DFT results

In experiments on SiO2 (amorphous), the ionisation energy is 9.4 eV. GGA-PBE gives the (0001) surface of α-quartz SiO2 (P3221) (9.2 Å film) an ionization energy of 8.38 eV. GGA-PBEsol predicts that a neutral vacant germanium site (next to 1 Si and 3 Sn) in Ge2SiSn (R3m) (28-atom cell, from the pure elements) has a defect formation energy of 1.24 eV. GGA-PBEsol gives a nickel-for-rhodium substitution (site 2 of 4) in Co2Rh (P3m1) (8.33% Ni) a density of states within about 0.4 eV of the Fermi level of 1.161 states/eV per atom, a spin polarisation near the Fermi level of -20.31 %, a net spin moment of the cell of 45.61 μB and a largest spin moment on one atom of 1.844 μB. MACE-MPA-0 (machine-learned potential) gives CoIr3Si4 (Pm) an energy of formation of -0.66 eV/atom. As measured, bulk Mg2Sn (Fm-3m) has a band gap of 0.2 eV. r2SCAN+rVV10 predicts that the (111) surface of antifluorite Mg2Sn (Fm-3m) (11.8 Å film) has a computed band gap of 0.44 eV. GGA-PBE predicts that the (10-10) facet of L11 CuNi (R-3m) (3.6 Å film) has a mean distance to the nearest neighbour of 2.416 Å, a distance between the film's outermost nuclei of 2.427 Å and a shortest distance between two atoms of 2.347 Å. GGA-PBE predicts that O6SnTi2 (C2) has an energy of formation of -2.43 eV/atom. WC predicts that the (10-10) facet of AuCuSn2 (P-3m1) (14.9 Å film) (remark: doubtful: it includes the strain energy of another functional's geometry) has a surface energy of 0.77 J/m2. GGA-PBEsol predicts that MoNiP2 (P6_3/mmc) has a density of states within about 0.2 eV of the Fermi level of 0.280 states/eV per atom. MACE-MPA-0 (machine-learned potential) gives B4Co2Mo (Immm) an energy of formation of -0.41 eV/atom. GGA-PBEsol gives a nitrogen-for-oxygen substitution (site 2 of 6) in CuO2Zn (P3m1) (1 in 18) a substitution energy of 3.83 eV. GGA-PBEsol gives the (11-20) surface of AuAlSn2 (P-3m1) (6.8 Å film) a work function of 4.38 eV. Measurements on CaAlF5 (C2/c) find a = 8.712, b = 6.317, c = 7.349 Å (room-temperature structure refinement, on the paper's own axes). GGA-PBE predicts that α-CaAlF5 (C2/c) has a lattice constant a of 8.805 Å, a lattice constant b of 6.402 Å and a lattice constant c of 7.432 Å. GGA-PBE gives the (100) facet of Ge2PtZr (Pmn2_1) (6.2 Å film) a work function of 4.35 eV. PBE+D3(BJ) predicts that a 2D sheet of Hf2S6Zr (P-31m) (4 layers) has an ionization energy of 6.30 eV. In the lab, TiSi (Pnma) shows a formation enthalpy of -164.6 kJ/mol (298 K). vdW-DF-cx gives TiSi (titanium monosilicide) (Cmmm) (remark: doubtful: it includes the strain energy of another functional's geometry) an energy of formation of -0.59 eV/atom. LDA predicts that WMo2 (P-3m1) has a density of states within about 0.2 eV of the Fermi level of 0.558 states/eV per atom and a mean Fermi velocity of 7.670 10⁵ m/s. r²SCAN predicts that the (001) facet of Co2GeSi (P2_1) (4.5 Å film) has a work function of 4.64 eV. GGA-PBEsol predicts that Al2Ga3N6Sc (Cm) has an energy of formation of -1.07 eV/atom. GGA-PBEsol predicts that the (100) facet of CNNbTa (Imm2) (7.5 Å film) has a density of states within about 0.2 eV of the Fermi level of 0.676 states/eV per atom. GGA-PBEsol gives a neutral N vacancy (next to 6 Mo) in NbMo3N4 (P-6m2) (32-atom cell, from the pure elements) a defect formation energy of 1.81 eV. r2SCAN+D3(BJ) gives a slab model of the (11-20) surface of CdHgSe2 (about 9 Å thick, with Te for the outermost Se) an ionization energy of 5.63 eV. r2SCAN+D3(BJ) gives a fluorine-for-oxygen substitution (site 1 of 4) in CdO6Sn5 (Pmm2) (1 in 12) a substitution energy of -0.67 eV. In experiments on bulk Bi2Te2Se (kawazulite, rhombohedral tetradymite-type, R-3m), the band gap is 0.28 eV (295 K, infrared transmission). HSE06 predicts that a sheet of Bi2Te2Se (R-3m) (3 layers) has a computed smallest direct gap of 0.667 eV. GGA-PBE predicts that HfZrSiGeO8 (I-4m2) has a volume of 11.5 Å³/atom. PET-OMAD-S (machine-learned potential) gives the (001) surface of IrCoSi2 (P21) (9.2 Å film) a surface energy of 1.66 J/m2. Experiment gives TlI (Cmcm) a band gap of 2.8 eV. GGA-PBE gives rock salt thallous iodide a computed widest gap near the Fermi level of 2.167 eV and a computed gap between filled and empty levels of 2.167 eV. GGA-PBEsol gives the (10-10) facet of CoCu (P6_3/mmc) (8.6 Å film) a computed band gap of 0.00 eV. r²SCAN gives the (11-20) surface of Cd2HgSeTe2 (P3m1) (6.8 Å film) an electron affinity of 4.13 eV. GGA-PBEsol predicts that a gold-for-nickel substitution (site 2 of 2) in Ni2Si (dinickel silicide) (Pnma) (12.5% Au) has a density of states within about 0.4 eV of the Fermi level of 0.426 states/eV per atom. GGA-PBEsol gives the (100) facet of GeO4Sn (P-42_1m) (9.2 Å film) a surface energy of 1.09 J/m2. r²SCAN predicts that In3GaTe4 (I422) has an energy of formation of -0.32 eV/atom.